| crystal | symmetry | system | method | remark | result | measured |
|---|---|---|---|---|---|---|
| P2 Sc1 Y2 Zr1 | Immm | - | MACE-MPA-0 (machine-learned potential) | - | volume 20.7 Å³/atom | - |
| HP3-SiS2 | - | (001) in-plane biaxial strain of +0.8% | MS-PBEl | - | volume 23.7 Å³/atom | unstrained SiS2 (I-42d): volume 21.34 Å³/atom (diffraction) |
| Ca1 Er2 S3 | P-3m1 | - | r2SCAN meta-GGA | - | energy of formation -2.36 eV/atom | - |
| MgPb4SSe4 | R3m | - | vdW-DF2 | - | mean electron mass 0.64 m_e | - |
| As1 K2 P1 Sr2 | P-4m2 | - | DFT (PBEsol) | - | calculated smallest direct gap 1.086 eV | - |
| chalcopyrite CuInSe2 | I-42d | +1.6% [110] uniaxial strain, lateral dimensions fixed | HSE06 hybrid DFT | - | calculated smallest direct gap 0.715 eV | unstrained CuInSe2 (chalcopyrite, I-42d): band gap 1.01 eV (300 K) |
| alpha-CaF2 | - | - | WC | - | volume 13.3 Å³/atom | volume 13.59 Å³/atom (298 K, diffraction) |
| Al1 C3 N1 Sn3 | Pm | - | TASK | - | hole mass (harmonic mean over directions) 0.365 m_e | - |
| MgCd3SeTeS2 | Amm2 | - | DFT-LDA | - | energy of formation -0.71 eV/atom | - |
| B2 K1 O6 Sb1 | R-3 | - | DFT (PBEsol) | - | mean electron mass 0.83 m_e | - |
| Br3 Cl1 P4 Se4 | Cm | - | PET-MAD-S 1.6+D3(BJ) (machine-learned potential) | - | volume 25.3 Å³/atom | - |
| Ag1 Al1 Mn1 Te3 | Cm | - | TM | not the ground state; doubtful | hole mass (harmonic mean over directions) 0.268 m_e | - |